Q: What does HSE06 give for rhombohedral Ca1 Ge2 O6 Zn1 (space group R-3, No. 148)?
A: The volume is 12.4 Å³ per atom.
In experiments on Ca1 Ge2 O6 Zn1 (C2/c), the volume is 12.01 Å³/atom (298 K, diffraction).

Task: estimate the r²SCAN result for cubic Ni4 Pd1 Ti1 (space group F-43m, No. 216) (-2.4% [001] uniaxial strain).
Answer: density of states within about 0.2 eV of the Fermi level 0.951 states/eV per atom, energy relative to the unstrained cell 5.547 meV/atom and uniaxial stress, positive in tension -6.081 GPa

Q: What does r²SCAN give for hexagonal ordered Hf₀.₅Zr₀.₅ (space group P-6m2, No. 187) ((0001) biaxial strain, ε = +3%)?
A: The lowest optical phonon at the zone centre (negative if imaginary) is 98.82 cm⁻¹.

Task: estimate the optB88-vdW result for orthorhombic B1 Cr1 (space group Cmcm, No. 63) ([001]–[100] shear strain: +3%).
Answer: density of states within about 0.2 eV of the Fermi level 0.660 states/eV per atom and mean Fermi velocity 3.404 10⁵ m/s

Task: estimate the GGA-PBEsol result for tetragonal Br3 Cs1 Cu1 (space group I4/mmm, No. 139) (+0.8% [001] uniaxial strain).
Answer: volume 29.3 Å³ per atom
Experiment gives unstrained Br3 Cs1 Cu1 (C2221) a volume of 30.98 Å³/atom (diffraction).

Q: What does HSE06+D3(BJ) give for orthorhombic Cu1 F1 O2 (space group C222₁, No. 20) (using the AuO₂F cell parameters)?
A: The theoretical smallest direct gap is 1.544 eV.

Q: What does r²SCAN+D3(BJ) give for monoclinic Mo1 Re1 S4 (space group P2₁/m, No. 11) (at 8 GPa)?
A: The lattice constant a is 5.600 Å, the lattice constant b is 3.114 Å, the lattice constant c is 11.27 Å, the density is 6.999 g/cm³, the mean distance to the nearest neighbour is 2.363 Å and the shortest distance from S to its first shell of neighbours is 2.323 Å.

Task: estimate the r²SCAN result for orthorhombic O1 Si1 Sr3 (space group Imma, No. 74) ((100) biaxial strain, ε = +1%).
Answer: energy relative to the unstrained cell 1.746 meV/atom and mean in-plane stress, positive in tension 1.141 GPa

Q: What does GGA-PBEsol give for monoclinic C3 Ti2 Zr2 (space group C2/m, No. 12) ([001]–[010] shear strain: +1.5%)?
A: The density of states within about 0.2 eV of the Fermi level is 0.430 states/eV per atom, the energy relative to the unstrained cell is 1.396 meV/atom and the shear stress is 2.284 GPa.

Task: estimate the GGA-PBEsol result for rhombohedral Ga2 O6 Pt1 Sn1 (space group R3, No. 146).
Answer: energy of formation -1.25 eV per atom

Task: estimate the GGA-PBEsol result for cubic Ca1 Lu2 O4 (space group Fd-3m, No. 227).
Answer: volume 14.8 Å³ per atom
Experiment gives Ca1 Lu2 O4 (Pnma) a volume of 13.29 Å³/atom (diffraction).

Task: estimate the GGA-PBEsol result for orthorhombic Mo1 N1 (space group Pnma, No. 62).
Answer: bulk modulus 365 GPa
In the lab, Mo1 N1 (δ, hexagonal) shows a bulk modulus of 345 GPa.

Task: estimate the mTASK result for cubic La2 O7 Pd2 (space group Fd-3m, No. 227).
Answer: hole mass (harmonic mean over directions) 1.735 m_e

Task: estimate the GGA-PBEsol result for La4RuNi3 (space group Pmm2).
Answer: bulk modulus 66 GPa

Task: estimate the r²SCAN result for rhombohedral Hg1 Mg3 S3 Te1 (space group R3m, No. 160).
Answer: energy of formation -1.18 eV per atom

Q: What does r²SCAN give for tetragonal Br4 Cs2 I2 Sn1 (space group I4/mmm, No. 139)?
A: The mean electron mass is 0.36 electron masses.